DFT results

CoFe(110) surface (Cmme), film 9.1 angstroms in thickness by PW91 => calculated electronic band gap 0.00 eV [expt.: bulk CoFe (phase not stated): band gap 0 eV (metallic, no gap)]
rock-salt HfC(001) surface (Fm$\bar{3}$m), film 13.8 angstroms in thickness by DFT (PBEsol) => work function φ 4.18 eV [expt.: HfC (Fm-3m): work function 3.4 eV]
Ni, substitutional Ir atom, 1/27 substitution by SevenNet-l3i5 (machine-learned potential) => ΔE$_{sub}$ 0.01 eV
SnO, sheet by DFT (PBEsol) => a-axis length 3.769 angstrom, mean nearest-neighbour (NN) spacing 2.221 angstrom, thickness d from the bottommost to the topmost atom 2.351 angstrom, mean separation ⟨d⟩ between tin and its 4 closest neighbors 2.221 angstrom
NbWSe$_3$Te (P3m1), neutral W vacancy, vs. pure elements, 24 atoms/cell by PBE+D3(BJ) => E$_f$ 4.54 eV
1T-CrTe$_2$ (P$\bar{3}$m1), sheet, layer count 2 by DFT (PBEsol) => density of states N(E) averaged over approximately E$_F$ ± 0.2 eV 0.638 states/eV per atom, spin polarization ratio near the Fermi energy 48.94 %, largest local magnetic moment (spin contribution) 2.619 Bohr magnetons
HfSeTe (P3m1), sheet, layer count 4 by DFT (LDA) (remark: doubtful) => work function φ 5.06 eV
rutile GeO$_2$(100) surface (P4$_2$/mnm), film 13.3 angstroms in thickness by SevenNet-l3i5 (machine-learned potential) => surface energy per unit area 0.79 J m⁻²
KYF$_4$(11$\bar{2}$0) surface (R$\bar{3}$m), film 5.9 angstroms in thickness by DFT (PBEsol) => surface energy per unit area 0.44 J m⁻²
ZnGeN2 (R3m), (11-20) surface, 8.0 Å film by DFT (PBEsol) => surface energy per unit area 1.32 J m⁻²
Mn$_2$ZnAl (P4/mmm) by DFT (PBEsol) => polycrystalline longitudinal sound velocity 6.008 km s⁻¹, transverse elastic wave velocity in the polycrystal 3.412 km s⁻¹, Debye temperature from elastic constants 483.3 K
SnPbSe$_2$ (P4/mmm) by DFT (PBEsol) => volume 27.3 Å³ per atom
CuSn$_3$O$_4$ (Pmm2), sheet, layer count 2 by r²SCAN+rVV10 (remark: doubtful) => work function φ 4.88 eV
InAlBN$_3$ (Cm), neutral antisite Al on the In sublattice (site 2 of 2), 36-atom supercell by DFT (PBEsol) => calculated largest E$_g$ near the Fermi energy 1.005 eV, calculated electronic gap between occupied and empty levels 1.005 eV
AlGaPBr, sheet by DFT (r2SCAN) => electron affinity χ 4.91 eV
LaCuOSe(100) surface (P4/nmm), film 4.0 angstroms in thickness by hybrid DFT (HSE06) => calculated electronic band gap 2.08 eV [expt.: bulk LaCuOSe (P4/nmm): band gap 2.82 eV]
YAuZn$_4$ (P6/mmm) by DFT (PBE) => density of states N(E) averaged over approximately E$_F$ ± 0.4 eV 0.402 states/eV per atom, Voigt–Reuss–Hill shear modulus 27.82 GPa, VRH Young's modulus 75.11 GPa, elastic stiffness coefficient c$_{11}$ 143.5 GPa, elastic stiffness coefficient c$_{12}$ 57.37 GPa, elastic stiffness coefficient c$_{13}$ 61.53 GPa
AgAl5 (C2/m), (100) surface, 7.0 Å film by DFT (r2SCAN) => mean nearest-neighbour (NN) spacing 2.826 angstrom, slab thickness d between the centres of the outermost atoms 4.758 angstrom, min. internuclear distance 2.826 angstrom
AlBNAs (Cm) by PET-MAD-S 1.6 (machine-learned potential) => bulk modulus 88 GPa
cubic RuTe$_2$, Bi substitutional on Ru, 1/8 substitution by DFT (PBEsol) => a-axis length 6.493 angstrom, average nearest-neighbor distance at the 6-coordinate dopant site 2.968 angstrom, change in average atomic volume 6.371 %
FeI2 (P-3m1) by MACE-MPA-0 (machine-learned potential) (remark: not the ground state; doubtful: it includes the strain energy of another functional's geometry) => formation energy -0.19 eV per atom [expt.: formation enthalpy -113 kJ/mol, or -0.3904 eV/atom (298 K)]
TaNbS$_2$Te$_2$ (P$\bar{6}$m2) by r²SCAN+D3(BJ)-ATM (remark: doubtful) => density of states N(E) averaged over approximately E$_F$ ± 0.4 eV 0.778 states/eV per atom
MgSiO3 (C2/m) by DFT (PBE) => volume 10.4 Å³ per atom [expt.: MgSiO3 (Pbca): volume 10.39 Å³/atom (diffraction)]
Ta3NbC2 (P2/m), B substituting for C (site 2 of 4), 12.5% B by DFT (r2SCAN) => density of states N(E) averaged over approximately E$_F$ ± 0.4 eV 0.299 states/eV per atom
FeSi-type RuSi (P213), Fe substituting for Ru, 1 in 32 by PET-OMat-S (machine-learned potential) => ΔE$_{sub}$ 0.38 eV
W3GeSi5 (Fmm2) by DFT (PBEsol) => a-axis length 4.561 angstrom, length of lattice vector b 13.68 angstrom, cell parameter along the c axis 7.885 angstrom, D$_{calc}$ 10.32 g cm⁻³, mean nearest-neighbour (NN) spacing 2.596 angstrom, min. internuclear distance 2.581 angstrom
Sc$_6$VTe$_2$ (P$\bar{6}$2m) by PET-MAD-S 1.6 (machine-learned potential) => volume 22.6 Å³ per atom
B2NP (P3m1), (11-20) surface, 8.6 Å film by HSE06@PBE => calculated electronic band gap 1.64 eV
NaTl-type LiCd(111) surface, film 15.3 angstroms in thickness by LDA (VWN) (remark: doubtful: it includes the strain energy of another functional's geometry) => surface energy per unit area 1.31 J m⁻²
HfZr (P-6m2), (11-20) surface, 4.8 Å film by AM05 => surface energy per unit area 2.04 J m⁻²
ZrTiO4 (Pc), (010) surface, 9.8 Å film by DFT (LDA) => calculated electronic band gap 3.62 eV [expt.: bulk ZrTiO4 (alloy, Pbcn): band gap 3.65 eV (diffuse reflectance at room temperature)]
Ru$_2$AlGe (P4/mmm) by AM05 => Voigt–Reuss–Hill shear modulus 116.3 GPa, VRH Young's modulus 300.5 GPa, isotropic Poisson ratio (VRH) 0.292, polycrystalline longitudinal sound velocity 6.447 km s⁻¹, transverse elastic wave velocity in the polycrystal 3.496 km s⁻¹, Debye temperature from elastic constants 491.9 K